When MgAlB2C2 in Pmm2 is calculated with DFT (PBEsol), the volume per atom is 10.6 Å³/atom.
When InGa2AlSb4 in R3m is calculated with PET-MAD-S 1.6 (machine-learned potential), the volume per atom is 30.5 Å³/atom.
We ran GFN1-xTB (tight binding) on WMoSSe3 in P3m1 and found that its volume per atom is 18.8 Å³/atom.
When Ga2InO6Sc in R3, rhombohedral (under an applied pressure of 6 GPa) is calculated with DFT (PBEsol), the volume per atom is 10.5 Å³/atom.
When Ag3O4Sb in P-43n, cubic is calculated with SevenNet-l3i5 (machine-learned potential), the volume per atom is 16.0 Å³/atom.
We ran DFT-LDA on BeMg3Hg3S7 in R3m and found that its volume per atom is 22.0 Å³/atom.
We ran rev-vdW-DF2 on W2SSeTe2 in P3m1 (at 0.5 GPa) and found that its volume per atom is 21.8 Å³/atom.
When HfO4Sn in R-3m, rhombohedral is calculated with vdW-DF-cx, the volume per atom is 11.1 Å³/atom.
When FH3Na4 in Pm-3m, cubic (uniaxial strain ∥ [110]: +0.5%) is calculated with rev-vdW-DF2, the volume per atom is 13.7 Å³/atom.
We ran DFT (PBEsol) on InSc2AlN4 in P-4m2 (+1.5% biaxial strain in the (001) plane) and found that its volume per atom is 13.6 Å³/atom.
We ran DFT (PBEsol) on NbW3CN3 in Cm and found that its volume per atom is 10.3 Å³/atom.
We ran SevenNet-l3i5 (machine-learned potential) on MgZnO2 in P3m1 (at 3 GPa) and found that its volume per atom is 12.0 Å³/atom.
When Ge2Se3Sn in C2/m, monoclinic is calculated with DFT-LDA, the volume per atom is 22.5 Å³/atom.
When CdS3Zn2 in P3m1, trigonal (under biaxial strain of -2.4% in the (0001) plane) is calculated with DFT (PBE), the volume per atom is 21.3 Å³/atom.
When Ni4TaTi in F-43m, cubic is calculated with EAM (force field), the volume per atom is 12.7 Å³/atom.
When B2 NiAl in Pm-3m (+2% uniaxial strain along [110]) is calculated with PET-OMat-S (machine-learned potential), the volume per atom is 12.1 Å³/atom. Measurements on unstrained NiAl (Pm-3m) find a volume of 11.96 Å³/atom (diffraction).
When AlB5N3P3 in Amm2, orthorhombic (under an applied pressure of 6 GPa) is calculated with r2SCAN+rVV10, the volume per atom is 11.0 Å³/atom.
We ran DFT (PBE) on B2Mn in P6/mmm, hexagonal (remark: not the ground state) and found that its volume per atom is 7.5 Å³/atom. When it is measured, the volume is 7.93 Å³/atom (diffraction).
When AlGa2LuO6 in Cm, monoclinic (under biaxial strain of +1.5% in the (001) plane) is calculated with PBE+D3(BJ), the volume per atom is 12.0 Å³/atom.
When CuAu-type Ga0.5In0.5As (under biaxial strain of +0.5% in the (001) plane) is calculated with PET-OMat-S (machine-learned potential), the volume per atom is 26.8 Å³/atom.
When Fe7Ga16Ti6 in I4/mmm, tetragonal is calculated with DFT (PBE), the volume per atom is 14.7 Å³/atom.
We ran rev-vdW-DF2 on α-SeSn in Pnma, orthorhombic (under biaxial strain of -2.4% in the (100) plane) and found that its volume per atom is 26.3 Å³/atom. Experiment gives unstrained SeSn (Fm-3m) a volume of 27.27 Å³/atom (diffraction).
When SnZnO2 in P-6m2 is calculated with r2SCAN meta-GGA, the volume per atom is 15.2 Å³/atom.
We ran DFT (PBE) on Al2In3N6Sc in P31m, trigonal (uniaxial strain ∥ [11-20]: -2.4%) and found that its volume per atom is 13.7 Å³/atom.
When GaP2Sb in P-4m2, tetragonal is calculated with MACE-MPA-0 (machine-learned potential), the volume per atom is 24.7 Å³/atom.
When Ga2S2Te in I4_1md, tetragonal is calculated with rev-vdW-DF2, the volume per atom is 25.6 Å³/atom.
We ran DFT (PBE) on SnSi3O8 in C2 (+1% biaxial strain in the (001) plane) and found that its volume per atom is 16.7 Å³/atom.
We ran r2SCAN meta-GGA on LaO6Sc2Y in P-3m1, trigonal and found that its volume per atom is 14.3 Å³/atom.
When BaCaNb2O6 in P4/mmm, tetragonal (under biaxial strain of -0.75% in the (110) plane) is calculated with PET-OMat-S (machine-learned potential), the volume per atom is 13.7 Å³/atom.
When InAlPAs in R3m (+1% biaxial strain in the (10-10) plane) is calculated with PET-MAD-S 1.6 (machine-learned potential), the volume per atom is 24.6 Å³/atom.
We ran DFT (PBEsol) on Tl3VSe4 in I-43m (-3% biaxial strain in the (001) plane) and found that its volume per atom is 26.9 Å³/atom.
We ran r2SCAN meta-GGA on bcc Tc and found that its volume per atom is 14.3 Å³/atom. In the lab, Tc (P63/mmc) shows a volume of 14.30 Å³/atom (diffraction).